DFT results

We ran PBEsol on HSE06 bands with spin–orbit coupling on zinc-blende aluminum phosphide and found that its μn (directional avg., T = 300 K) is 549.8 cm2/V·s, its electron mobility (strain-plane average, 300 K) is 549.8 cm2/V·s, its out-of-plane electron mobility at 300 K under in-plane strain is 549.8 cm2/V·s, its hole mobility μh at 300 K (averaged over directions) is 103.6 cm2/V·s, its average hole mobility in the strained plane at 300 K is 103.6 cm2/V·s and its 300 K hole mobility in the direction normal to the strained plane is 103.6 cm2/V·s. Experimentally, it has an electron mobility of 80 cm²/(V s) (295 K, Hall mobility). We ran PBEsol on HSE06 bands with spin–orbit coupling on Al2 As1 In1 P2 in I4̄m2 and found that its μn (directional avg., T = 300 K) is 340.6 cm2/V·s, its basal-plane electron mobility at 300 K is 309.2 cm2/V·s, its c-axis electron mobility at 300 K is 403.3 cm2/V·s, its electron mobility (strain-plane average, 300 K) is 356.2 cm2/V·s, its out-of-plane electron mobility at 300 K under in-plane strain is 309.2 cm2/V·s and its hole mobility μh at 300 K (averaged over directions) is 218.4 cm2/V·s. We ran PBEsol on HSE06 bands with spin–orbit coupling on chalcopyrite magnesium silicon arsenide and found that its μn (directional avg., T = 300 K) is 487.8 cm2/V·s, its basal-plane electron mobility at 300 K is 528.3 cm2/V·s, its c-axis electron mobility at 300 K is 406.7 cm2/V·s, its hole mobility μh at 300 K (averaged over directions) is 422.3 cm2/V·s, its mobility of holes parallel to the basal plane at T = 300 K is 324.7 cm2/V·s and its hole mobility along the c axis at 300 K is 617.5 cm2/V·s. When orthorhombic silicon diselenide in Ibam is calculated with PBEsol on HSE06 bands with spin–orbit coupling, the μn (directional avg., T = 300 K) is 92.16 cm2/V·s and the hole mobility μh at 300 K (averaged over directions) is 32.73 cm2/V·s.